DFT results

| compound | space group | system | theory | volume per atom [Å^3/atom] | expt. |
|---|---|---|---|---|---|
| orthorhombic CaCl2 | Pnnm | - | DFT-PBEsol | 27.2 | volume 28.09 Å³/atom (diffraction) |
| wurtzite beryllium sulphide | - | - | DFT (LDA) | 13.7 | - |
| GaInN₂ | P4̄m2 | +1% uniaxial strain along [110] | DFT-PBE | 14.0 | - |
| BaO₆Ru₂Sr | Amm2 | +1% biaxial strain in the (010) plane | DFT-PBE | 13.3 | - |
| fcc Ir | Fm-3m | - | DFT (LDA) | 13.8 | volume 14.15 Å³/atom (diffraction) |
| Al₈CoY₂ | P4/mmm | - | r2SCAN+rVV10 | 17.7 | - |
| Ta2GaAl | Cmmm | - | DFT-PBE | 16.7 | - |
| VMoN2 | P-6m2 | - | MACE-MPA-0 (machine-learned potential) | 9.4 | - |
| VMo2GeSi5 | Cm | - | DFT-r2SCAN | 13.4 | - |
| Zn5S3SeTe | Imm2 | - | Stillinger-Weber (force field) | 22.3 | - |
| Cd₂Se₃Sn | I4/mmm | +2.4% biaxial strain in the (100) plane | DFT-PBE | 25.7 | - |
| GaP (gallium(III) phosphide) | R3̄m | -1.6% biaxial strain in the (10-10) plane | DFT-PBE | 20.5 | unstrained GaP (F-43m): volume 20.24 Å³/atom (diffraction) |
| AlN₃ScY | Imm2 | - | PET-OMat-S+D3(BJ) (machine-learned potential) | 11.5 | - |
| NbO₈TaV₂ | C2/m | -1.5% uniaxial strain along [100] | DFT-PBE | 11.2 | - |
| AlGa₃Sb₄ | R3m | -1% uniaxial strain along [0001] | PET-OMat-S (machine-learned potential) | 29.9 | - |
| Ba₃O₉SnTi₂ | P4/mmm | - | DFT-PBEsol | 13.1 | - |